HSE06 run on NaCuO (sodium copper oxide) in I4/mmm, tetragonal finished: calculated band gap = 2.64 eV
r2SCAN+rVV10 run on CsBiF6 (cesium bismuth fluoride) in R-3, rhombohedral finished: largest Brillouin figure n⁷p²/ρv = 154 10⁻⁹ m² s/kg, change of the mean refractive index with pressure = 26.04 10⁻³ per GPa, largest acousto-optic figure of merit for longitudinal sound = 21.67 10⁻¹⁵ s³/kg
r2SCAN run on Pd-Sn compound Pd2Sn in Pnma, orthorhombic finished: width of the hyperbolic range of photon energy = 0.00 eV, chroma C* = 7, lightness L* = 77, redness a* = 4, yellowness b* = 6, least plasma energy over polarisations = 4.48 eV
r2SCAN run on AgAl in P213 finished: width of the hyperbolic range of photon energy = 0.00 eV, chroma C* = 1, lightness L* = 91, redness a* = -1, yellowness b* = 0.00, least plasma energy over polarisations = 4.38 eV
PBEsol run on SrZnAl2Si (strontium zinc aluminum silicide) in I4mm, tetragonal finished: resistivity at 300 K of a square wire 8 nm wide = 40.4 μΩ cm
r2SCAN+rVV10 run on CsAgBr2 (cesium silver bromide) in Cmcm, orthorhombic finished: net magnetic moment = 0.00 μB/atom
r2SCAN+rVV10 run on petzite (Ag3AuTe2) finished: density = 9.25 g/cm³, energy above competing phases = 1 meV/atom, cohesive energy = 3.13 eV/atom; vs measured: density 9.214 g/cm³ (petzite, cubic, 298 K, X-ray density)
r2SCAN, for the best-conducting or the mean polarisation run on PtSi2 (platinum silicide) in Fm-3m, cubic (remark: above a zero of ε1 at 1.68 eV that is too damped to count) finished: energy of the lowest plasmon for the best-conducting or the mean polarisation = 21.07 eV
PBEsol with the coupling to phonons run on NbPdCu4 in F-43m finished: Sommerfeld coefficient γ = 16.98 mJ/(mol K²)
DD-r2SCANH with spin-orbit coupling run on AlAsO3 in Pnma finished: excess of the least direct gap over the band gap by DD-r2SCANH = 0.10 eV
Boltzmann equation in r2SCAN+U run on RbBaCoF6 (rubidium barium cobalt fluoride) in F-43m, cubic, temperature: 300 finished: mean lattice thermal conductivity at 300 K by the Boltzmann equation in r2SCAN+U = 1.82 W/(m K), lattice thermal conductivity in its worst direction at 300 K by the Boltzmann equation in r2SCAN+U = 1.82 W/(m K), ratio of the best direction's lattice thermal conductivity to the worst's at 300 K by the Boltzmann equation in r2SCAN+U = 1.00
r2SCAN+rVV10 run on Ba(BF4)2 in I4/m, tetragonal finished: formation energy = -3.49 eV/atom
r2SCAN run on NaLaCu2Sb2 (sodium lanthanum copper antimonide) in P-3m1, trigonal finished: volume = 24.1 Å³/atom
r2SCAN+rVV10 run on KTaTe2 (potassium tantalum telluride) in P21/m, monoclinic finished: density = 7.10 g/cm³, energy above competing phases = 88 meV/atom, cohesive energy = 4.23 eV/atom, states at Fermi level = 0.22 per eV per atom
vdW-DF-cx run on AuAlS2 (gold aluminum sulfide) in R-3m, rhombohedral finished: density = 6.22 g/cm³, energy above competing phases = -26 meV/atom
r2SCAN+rVV10 run on NaGeNbO5 in P21/c, monoclinic finished: net magnetic moment = 0.00 μB/atom
r2SCAN run on KGe3TaO9 in P-6c2, hexagonal finished: formation energy = -2.21 eV/atom
r2SCAN+rVV10 run on Zr2Si2AsTe in P4mm, tetragonal finished: volume = 19.4 Å³/atom
r2SCAN run on MoB2C in R-3m, rhombohedral finished: volume = 9.1 Å³/atom
isotropic Eliashberg theory in PBEsol run on Mg2Ir3Ge (magnesium iridium germanide) in Cmmm, orthorhombic finished: superconducting temperature by isotropic Eliashberg theory = 0.0 K
r2SCAN+rVV10 run on Pd5Tl3Se2 in I4/mmm finished: density = 10.65 g/cm³, energy above competing phases = 13 meV/atom, cohesive energy = 3.82 eV/atom, states at Fermi level = 0.26 per eV per atom
HSE06 run on PbHgBr4 (lead mercury bromide) in C2/m, monoclinic finished: calculated band gap = 2.45 eV
r2SCAN+D3, averaged at 300 K run on Ar3Hg in P63/mmc, hexagonal finished: mean hole mass = 0.96 mₑ
r2SCAN+D4 run on WSe2 (tungsten selenide) in P-6m2, hexagonal finished: calculated band gap = 1.50 eV; vs measured: WSe2 (P-6m2): optical gap 1.74 eV (film, 1 layer, 12 K, micro-photoluminescence)